When ZnCdSn2P3As (P1) (+2% biaxial strain in the (001) plane, other dimensions held) is calculated with HSE06, the calculated band gap is 0.91 eV.
When Ti6HfNb2In3 (Cmmm, No. 65) (biaxially strained by -1.2% in the (001) plane) is calculated with HSE12+SOC, the density of states within about 0.4 eV of the Fermi level is 0.611 states/eV per atom, the energy relative to the unstrained cell is 2.893 meV/atom and the mean in-plane stress, positive in tension is -2.078 GPa.
When In4P3Bi (P-43m, No. 215) is calculated with HSE06, the calculated band gap is 0.26 eV.
When HfW2AlN4 (P3m1) (on the lattice of NbW2AlN4) is calculated with r2SCAN, the mean distance to the nearest neighbour is 1.942 Å and the mean distance from the Hf site to its 4 nearest neighbours is 2.048 Å.
We ran SevenNet-0 (machine-learned potential) on Pt3Ni2Au (P4/mmm, No. 123) and found that its energy of formation is -0.03 eV per atom.
We ran PBEsol on Sr2NaLaIr (P4/mmm) (on the lattice of Sr2CaLaIr) and found that its resistivity from phonons at 300 K (in the basal plane) is 34.72 μΩ cm, its resistivity from phonons at 300 K (along c) is 38.91 μΩ cm, its electron-phonon coupling constant λ is 0.221 and its electrons' mean free path at 300 K is 8.223 nm.
When Al5Sb3Te3 (Pmm2, No. 25) is calculated with PET-MAD-S 1.6 (machine-learned potential), the lowest optical phonon at the zone centre (negative if imaginary) is 38.04 cm⁻¹.
When 3R-silver indium oxide (biaxially strained by +1.6% in the (11-20) plane) is calculated with PET-OMAD-S (machine-learned potential), the volume is 14.9 Å³ per atom. In experiments on unstrained AgInO2 (R-3m), the volume is 14.63 Å³/atom (diffraction).